When tetragonal O6 Ti1 W1 Yb1 in P4mm is calculated with PBEsol, the mass density is 7.412 g/cc, the lattice constant a is 3.804 Å, the c-axis lattice parameter is 7.754 Å and the mean distance d<sub>avg</sub> of the 5 nearest atoms from the Ti site is 1.922 Å.

When SnMoS2Se2 in P-6m2 (+1% biaxial strain in the (0001) plane) is calculated with SCAN (remark: doubtful: the gap is so narrow that the bands may be crossed or inverted), the calculated E<sub>g</sub>^dir is 1.077 eV.

We ran PBE on a 2D sheet of Se3 Sn2 Te1 (in the W<sub>2</sub>Se<sub>3</sub>Te lattice) (remark: doubtful) and found that its workfunction is 4.99 eV.

When rhombohedral C3 Ti4 in R-3m (biaxially strained by -1.5% in the (10-10) plane) is calculated with PET-OMAD-S (machine-learned potential), the strain-induced change in total energy is 3.357 meV/atom and the direction-averaged in-plane stress σ<sub>ip</sub> (positive for tension) is -2.926 GPa.

We ran RPBE+D3 on SnGeSSe3 in P3m1 (-2.4% biaxial strain in the (0001) plane, other dimensions held) (remark: doubtful: the gap is so narrow that the bands may be crossed or inverted) and found that its calculated band gap is 0.07 eV.

We ran PBE on monoclinic Al2 Ga1 In1 Mg2 O8 in Pm and found that its mean distance d<sub>avg</sub> of the 4 nearest atoms from the Mg site is 1.966 Å.

When Cd2ZnTe3 in I-4m2 (-1% uniaxial strain along [001]) is calculated with PBEsol, the calculated E<sub>g</sub>^dir is 0.772 eV.

When orthorhombic Nb1 Rb1 Se3 in Amm2 is calculated with PBE (remark: doubtful: it includes the strain energy of another functional's geometry), the formation energy per atom is -0.82 eV per atom.

We ran PET-OMat-S+D3(BJ) (machine-learned potential) on monoclinic Ga4 S1 Se7 Tl4 in Pm (biaxially strained by +1% in the (001) plane) and found that its strain-induced change in total energy is 1.326 meV/atom and its direction-averaged in-plane stress σ<sub>ip</sub> (positive for tension) is 0.770 GPa.

When cubic Al1 Lu1 Ni1 Re1 in F-43m (biaxially strained by +1.2% in the (001) plane) is calculated with PBEsol, the V/N is 15.6 Å³ per atom.

We ran r2SCAN on orthorhombic Mo3 S8 W1 in Imm2 (remark: doubtful) and found that its average electron effective mass is 0.57 mₑ.

When hexagonal Ga1 In1 Ni4 in P-6m2 is calculated with LDA, the formation energy per atom is -0.18 eV per atom.

When CuPt-ordered GaAlAs<sub>2</sub> is calculated with HSE06@PBE, the calculated band gap is 1.61 eV.

We ran MACE-MPA-0 (machine-learned potential) on rhombohedral Hf1 O6 Pb2 Zr1 in R3m (uniaxial [11-20] strain of +1%) and found that its strain-induced change in total energy is 0.829 meV/atom and its longitudinal stress in uniaxial tension (+) or compression (−) is 1.756 GPa.

When CuPt-ordered Ga2AsSb in R3m (-2% uniaxial strain along [1-100]) is calculated with LDA, the V/N is 24.8 Å³ per atom.

When high-temperature cubic Ni<sub>3</sub>Sn is calculated with MACE-MPA-0 (machine-learned potential), the V/N is 13.0 Å³ per atom. In the lab, it shows a volume of 13.37 Å³/atom (diffraction).